Calculated properties

InBi2SbS2Te4, Pb(Bi) (site 2 of 2) in a sheet, 1 of 4 replaced by PBE (remark: doubtful: it includes the strain energy of another functional's geometry) → energy of substitution 0.45 eV
ordered W0.5Mo0.5Te2 [#12] by rev-vdW-DF2 → lattice parameter a 28.82 Å, unit-cell parameter b 3.536 Å, c 6.124 Å, ρ 8.607 g cm⁻³, average nearest-neighbour interatomic distance 2.733 Å, β (conventional cell) 102.3 deg
tripotassium phosphide (K3P) [#194], (0001) slab, 5.1 Å slab by r2SCAN → E_vac − E_VBM 2.00 eV
ordered Hf0.5Zr0.5O2 [#7], (010) slab, 15.1 Å slab by LDA (remark: doubtful: it includes the strain energy of another functional's geometry) → surface energy σ 2.20 J m-2
δ-hafnium(III) nitride, (001) slab, 11.2 Å slab by PBEsol → surface energy σ 1.72 J m-2
Si8C7Ge [Pm] by PBE (remark: doubtful: it includes the strain energy of another functional's geometry) → ΔHf -0.02 eV/atom
Hf3As2S3 [P-62m] by r2SCAN → D(E) averaged from about 0.2 eV below to about 0.2 eV above EF 0.129 states/eV per atom
ordered W0.5Mo0.5SeTe [#156], Sb(W) (next to 6 Se), Sb doping level: 16.7% by r2SCAN (remark: doubtful) → total spin magnetic moment of the cell 0.132 μB, largest on-site spin moment 0.043 μB
Na4Ta3NbO12 [Im-3m] by LDA → ρ 6.347 g cm⁻³, average nearest-neighbour interatomic distance 2.121 Å, lattice parameter a 7.836 Å, mean interatomic distance between tantalum and its 6 nearest neighbouring atoms 1.959 Å, mean interatomic distance between niobium and its 6 nearest neighbouring atoms 1.958 Å
CdHgSe2 [P3m1] by PET-OMat-S (machine-learned potential) → ΔHf -0.41 eV/atom
barium silicide (BaSi2) [#191] by PBEsol → cell volume per atom 24.1 A^3/atom [measured: volume 26.87 Å³/atom (diffraction)]
wurtzite GaN [P63mc], neutral H interstitial, 36-atom cell by PBE → calculated width of the largest electronic gap close to EF 1.897 eV, calculated energy separation between the highest filled and lowest empty states 0.000 eV [measured: undoped GaN (wurtzite, P63mc): band gap 3.4 eV (at Γ)]